With HSEsol, we obtain for Ba₅In₄Te₄S₇ (Imm2) a calculated energy gap of 2.05 eV. As measured, Ba5In4Te4S7 (Imm2) has a band gap of 2.13 eV (optical absorption edge).
With PBEsol, we obtain for cubic BAs an ε_inf of 9.87.
With RPBE, we obtain for CsInTe₂ (C2/c) a calculated smallest valence-to-conduction band separation at the same k-point of 1.32 eV.
With PBE0, we obtain for Na₇Co₂O₆ (C2/c) a heat of formation of -1.40 eV per atom.